Calculated properties

Compound  Space group  Case  Functional  Remark  Result  lab value
Na2HgO2  -  (110) film, about 7 Å thick, with Pb for the outermost Hg  PBE  -  ionization potential 4.36 eV  -
(010)-oriented orthorhombic InAlP2 surface  Pmc21, No. 26  t_film = 6.9 Å  PBEsol  -  mean distance to the nearest neighbour 2.413 Å; distance between the film's outermost nuclei 4.963 Å; shortest distance between two atoms 2.389 Å  -
orthorhombic Sn3GeO8  Pmmm, No. 47  H_i[0] center, 24 atoms/cell  r2SCAN  -  largest shift of a host atom 0.260 Å  -
(11-20)-oriented trigonal RuCoNiGe6 surface  P3m1, No. 156  t_film = 6.1 Å  PBE  -  density of states within about 0.2 eV of the Fermi level 0.587 states/eV per atom  -
(110)-oriented orthorhombic GeSiO4 surface  C2221, No. 20  t_film = 5.1 Å  LDA  -  surface energy 0.80 J/m2  -
HfNb2VC4  R3m  -  PBE  -  lattice constant a 3.153 Å; lattice constant c 30.71 Å; density 8.731 g/cm³; mean distance to the nearest neighbour 2.207 Å; shortest distance between two atoms 2.144 Å  -
(010)-oriented orthorhombic NbMo5 surface  Cmmm, No. 65  t_film = 4.5 Å  PBEsol  -  density of states within about 0.2 eV of the Fermi level 1.047 states/eV per atom  -
orthorhombic Si3C2Ge  C2221, No. 20  -  PET-OMAD-S (machine-learned potential)  -  formation energy 0.13 eV/atom  -
monoclinic ZrTiSnSe6  Cm, No. 8  -  r2SCAN+rVV10  -  volume 25.0 Å³/atom  -
(0001)-oriented rhombohedral TaMo4 surface  R-3m, No. 166  t_film = 9.1 Å  PBE  -  density of states within about 0.2 eV of the Fermi level 0.783 states/eV per atom  -
(010)-oriented monoclinic InSn surface  C2/m, No. 12  t_film = 10.2 Å  WC  -  theoretical band gap 0.00 eV  bulk InSn (phase not stated): band gap = 0 eV (a metal, no gap)
trigonal W4Se7Te  P3m1, No. 156  Se_i[0] center, 36-atom supercell, referenced to the pure elements  PET-OMat-S (machine-learned potential)  doubtful: it includes the strain energy of another functional's geometry  formation energy 3.37 eV  -
(110)-oriented L10 AuCu surface  P4/mmm, No. 123  t_film = 12.1 Å  PBE+D3(BJ)  doubtful  density of states within about 0.2 eV of the Fermi level 0.252 states/eV per atom  -
trigonal In3GaTe2Se2  P3m1, No. 156  Se_Te[0] center (next to 3 In), 32 atoms/cell  PBE+D3  -  theoretical gap between filled and empty levels 0.154 eV  -
LaRhIn5  P4/mmm  Cd substituting for In (12-fold site), 1 in 20  r2SCAN  -  lattice constant a 4.709 Å; lattice constant c 7.618 Å; mean distance from the doped site to its 12 nearest neighbours 3.313 Å; change in volume per atom -0.322 %  -
(11-20)-oriented rhombohedral Hf2Zr2N3 surface  R3m, No. 160  t_film = 4.8 Å  r2SCAN+rVV10  doubtful: it includes the strain energy of another functional's geometry  surface energy 2.69 J/m2  -
(010)-oriented monoclinic HfZrCN surface  P21/m, No. 11  t_film = 4.9 Å  SevenNet-0 (machine-learned potential)  -  surface energy 2.81 J/m2  -
orthorhombic Mg3CdF8  Pmmm, No. 47  V_F[0] center (site 2 of 4), 36 atoms/cell  PBE  doubtful: a missing or small moment may come from starting with too little spin, or none  net spin moment of the cell 0.000 μB; largest spin moment on one atom 0.000 μB  -
hexagonal Na3Sb  -  Pb_Na center (11-fold site), 1 out of 18  RPBE  doubtful: it includes the strain energy of another functional's geometry  substitution energy 1.02 eV  -
monoclinic LaTaO4  P2/c, No. 13  -  r2SCAN+rVV10  -  volume 13.7 Å³/atom  LaTaO4 (Cmc21): volume = 13.63 Å³/atom (diffraction)
(110)-oriented orthorhombic FeCoNi2 surface  Pmmm, No. 47  t_film = 8.0 Å  r2SCAN  -  theoretical band gap 0.00 eV  -
monoclinic Sn2SSe2Te  Pm, No. 6  -  r2SCAN+D3(BJ)  -  volume 27.3 Å³/atom  -
monoclinic HfTiSe4  C2/m, No. 12  sheet, 3-layer slab  r2SCAN+D3(BJ)  -  electron affinity 5.46 eV  -
orthorhombic SnGeO4  Cmmm, No. 65  Cl_O center (next to 1 Ge and 2 Sn), 1 out of 16  rSCAN  -  theoretical widest gap near the Fermi level 0.774 eV; theoretical gap between filled and empty levels 0.000 eV  -
ScSb3Se2Te4  -  V_Sb[0] center (site 3 of 3) in a sheet, 20 atoms/cell  revPBE  doubtful: the cell, or its vacuum, may be too small for this result  net spin moment of the cell 1 μB; largest spin moment on one atom 0.480 μB  -
orthorhombic K4P3  Cmcm, No. 63  -  PBE  -  density of states within about 0.4 eV of the Fermi level 0.264 states/eV per atom  -
rutile TiO2  P42/mnm  (101) surface, 5.0 Å film  PBEsol  -  surface energy 0.99 J/m2  TiO2 (rutile, P42/mnm): mean surface energy = 2.2 J/m² (calorimetry)
rhombohedral LuFeGaO4  R3m, No. 160  H_i[0] center, 28 atoms/cell  PBE  -  net spin moment of the cell 15.06 μB  -
rhombohedral FePd  R-3m, No. 166  Ru_Fe center, 1 out of 16  PBE  -  lattice constant a 2.721 Å; lattice constant c 13.10 Å; mean distance from the doped site to its 12 nearest neighbours 2.716 Å; change in volume per atom 0.476 %  -
(110)-oriented antifluorite Li2Se surface  Fm-3m, No. 225  t_film = 4.3 Å  RPBE  -  electron affinity 1.05 eV  -
(11-20)-oriented rhombohedral NaBiS2 surface  R-3m, No. 166  t_film = 8.0 Å  LDA  -  ionization potential 4.76 eV  -
trigonal Pd2AuSn2  P3m1, No. 156  -  PET-OMat-S (machine-learned potential)  -  formation energy -0.39 eV/atom  -